PBEsol predicts that rhombohedral BeCdZn2Se4 (space group R3m, no. 160) has a ΔEf of -0.6 eV per atom.

rMS-RPBEl predicts that TaRu5Si4 (space group P4/mmm) has a ΔEf of -0.6 eV per atom.

RPA@r2SCAN predicts that TaNi (space group P4/mmm) has a ΔEf of -0.1 eV per atom.

SCAN gives tetragonal PdPtGe (space group P4/nmm, no. 129) (remark: doubtful: it includes the strain energy of another functional's geometry) a ΔEf of -0.5 eV per atom.

HSE06 gives tetragonal Cu2GaBS4 (space group I-4, no. 82) a ΔEf of -0.6 eV per atom.

RPA@r2SCAN predicts that rhombohedral Hf3Si3N8 (space group R-3m, no. 166) has a ΔEf of -1.1 eV per atom.

WC gives monoclinic CaNb2O6 (space group C2/m, no. 12) (remark: doubtful: it includes the strain energy of another functional's geometry) a ΔEf of -3.0 eV per atom. Experimentally, CaNb2O6 (Pbcn) has a formation enthalpy of -2664 kJ/mol (powder, 298.15 K).

HSE06 predicts that trigonal Pd2Ga2Al (space group P-3m1, no. 164) (remark: doubtful: it includes the strain energy of another functional's geometry) has a ΔEf of -0.8 eV per atom.

PET-OMat-S (machine-learned potential) predicts that rhombohedral Ge7SSe5Te (space group R3m, no. 160) has a ΔEf of -0.2 eV per atom.

PET-OMat-S (machine-learned potential) predicts that triclinic CuAgHgGeS3Te (space group P1, no. 1) has a ΔEf of -0.2 eV per atom.

LDA gives hexagonal TiNi2Al (space group P63/mmc, no. 194) (remark: doubtful: it includes the strain energy of another functional's geometry) a ΔEf of -0.6 eV per atom.

r2SCAN gives tetragonal ordered CdS0.8Te0.2 (space group I-4m2, no. 119) a ΔEf of -0.8 eV per atom.

r2SCAN+rVV10 gives tetragonal Sb4BNAs4 (space group I-4, no. 82) (remark: doubtful: it includes the strain energy of another functional's geometry) a ΔEf of 0.2 eV per atom.

rSCAN predicts that trigonal Ta4Mo5 (space group P-3m1, no. 164) (remark: doubtful: it includes the strain energy of another functional's geometry) has a ΔEf of -0.2 eV per atom.

r2SCAN+D3(BJ) predicts that triclinic HfZr2Se3S3 (space group P1, no. 1) has a ΔEf of -1.7 eV per atom.

r2SCAN gives BaAu3Ag2 (space group P6/mmm) a ΔEf of -0.4 eV per atom.

r2SCAN predicts that orthorhombic TaGe (space group Cmcm, no. 63) has a ΔEf of -0.1 eV per atom.

r2SCAN+rVV10 predicts that trigonal Ir4S3OCl4 (space group P3m1, no. 156) has a ΔEf of -0.5 eV per atom.

PBEsol predicts that Rb2PdP2 (space group Cmcm) has a ΔEf of -0.5 eV per atom.

vdW-DF3-opt2 gives Na2HgSiSe4 (space group I-42m) a ΔEf of -0.6 eV per atom.

r2SCAN gives La2S2HF (space group P-6m2) a ΔEf of -2.6 eV per atom.

LDA gives KN3 (space group R-3m) a ΔEf of -0.4 eV per atom. Experimentally, KN3 (I4/mcm) has a formation enthalpy of -1.4 kJ/mol (298 K).

r2SCAN+D3(BJ)-ATM predicts that monoclinic Hg2OS (space group Cm, no. 8) has a ΔEf of -0.2 eV per atom.

LDA gives Cs2LiAgThO4 (space group Cm) (remark: doubtful: it includes the strain energy of another functional's geometry) a ΔEf of -2.3 eV per atom.